Computed values

Ag₅BrI₄ (I4/mmm) by PET-MAD-S 1.6 (machine-learned potential) (remark: without LO-TO splitting) → highest zone-center phonon 127 cm-1
Ti₅Te (C2/m) by DFT-PBEsol (remark: without LO-TO splitting) → highest zone-center phonon 267 cm-1
zinc-blende mercury telluride by DFT (LDA) (remark: without LO-TO splitting) → highest zone-center phonon 117 cm-1 [experiment: HgTe (zinc blende, F-43m): highest zone-centre phonon 116 cm⁻¹ (film, 1.5 K, resonant Raman scattering)]
argon (Pm-3n), P = 6 GPa by r²SCAN+D3(BJ) (remark: without LO-TO splitting) → highest zone-center phonon 263 cm-1
Pb₃Ga₂La₄Ge₃ (C2) by PET-OMAD-S (machine-learned potential) (remark: without LO-TO splitting) → highest zone-center phonon 224 cm-1
Al₂CuAsS₂ (I-4m2), using the CuAl₂AsSe₂ cell parameters by DFT (LDA) (remark: without LO-TO splitting) → highest zone-center phonon 413 cm-1
MoHg₃N₄ (Pmn2₁) by DFT-PBEsol (remark: without LO-TO splitting) → highest zone-center phonon 807 cm-1
CdZn₂BeSe₄ (P-42m) by DFT-r2SCAN (remark: without LO-TO splitting) → highest zone-center phonon 430 cm-1